Computed values

TbFeB [P4/nmm]; r²SCAN; ΔHf: -0.32 eV atom⁻¹
InSiSe3 [P-31m]; r2SCAN+rVV10; ΔHf: -0.61 eV atom⁻¹
LuCuS2 [P63/mmc]; r²SCAN; ΔHf: -1.47 eV atom⁻¹
CaRu2C2 [Fddd]; r²SCAN; ΔHf: -0.14 eV atom⁻¹
Sc3MoN4 [P2/c]; HSE06; ΔHf: -1.67 eV atom⁻¹
Tm5Zn2Te2 [Cmce]; r2SCAN+rVV10; ΔHf: -0.85 eV atom⁻¹
MgZr5N6 [C2/m]; r2SCAN+rVV10; ΔHf: -1.92 eV atom⁻¹
gamma titanium monoaluminide; r²SCAN; ΔHf: -0.45 eV atom⁻¹ [measured: formation enthalpy = -72.7 kJ/mol]
KNaLaNbO5 [P4/nmm]; HSE06; ΔHf: -2.78 eV atom⁻¹
MnNi7 [Fm-3m]; r²SCAN; ΔHf: -0.08 eV atom⁻¹
Cd2P2O7 (cadmium diphosphate) [P-1]; HSE06; ΔHf: -2.02 eV atom⁻¹
shandite-type Ni3Tl2S2; r2SCAN+rVV10; ΔHf: -0.35 eV atom⁻¹